PBE predicts that L12 Ir3V has a formation energy of -0.5 eV per atom.
r2SCAN+rVV10 gives Bi2Br9Cs3 in P-3m1 a formation energy of -1.4 eV per atom.
r2SCAN+rVV10 gives Cl3CsMg in P63/mmc a formation energy of -2.4 eV per atom.
r2SCAN gives Na7Lu8AuS16 in C2 a formation energy of -2.0 eV per atom.
r2SCAN+rVV10 predicts that thiogallate-type Al2CdS4 has a formation energy of -1.2 eV per atom.
r2SCAN+rVV10 predicts that HO2Rh in R-3m has a formation energy of -1.0 eV per atom.
r2SCAN+rVV10 predicts that SrCl2·2H2O in C2/c has a formation energy of -1.7 eV per atom. In experiments on it, the formation enthalpy is -1438 kJ/mol for SrCl2(H2O)2, or -1.656 eV/atom (298 K).
r2SCAN+rVV10 predicts that AlCl4Cu in I-4 has a formation energy of -1.4 eV per atom.
r2SCAN+rVV10 gives CrO4Sr in I41/amd a formation energy of -2.6 eV per atom. When CrO4Sr (monoclinic, P21/c) is measured, the formation enthalpy is -1435 kJ/mol.
r2SCAN predicts that LiMgN in Pnma has a formation energy of -0.8 eV per atom.
r2SCAN predicts that BaGa2Pd2 in I4/mmm has a formation energy of -0.7 eV per atom.
r2SCAN+D4 predicts that ordered BSe0.5S0.5 in C2/m has a formation energy of -0.3 eV per atom.
r2SCAN gives BaGa6La3 in Amm2 a formation energy of -0.7 eV per atom.
r2SCAN gives F4NaY in P4/mmm a formation energy of -4.0 eV per atom. Measurements on F4NaY (alloy, P-6) find a formation enthalpy of -2311 kJ/mol (298 K, oxide melt solution calorimetry).
r2SCAN predicts that Ca2HLa2Ni6 in Cm (no spin) has a formation energy of -0.2 eV per atom.
r2SCAN gives Al4PrTh in P6/mmm a formation energy of -0.5 eV per atom.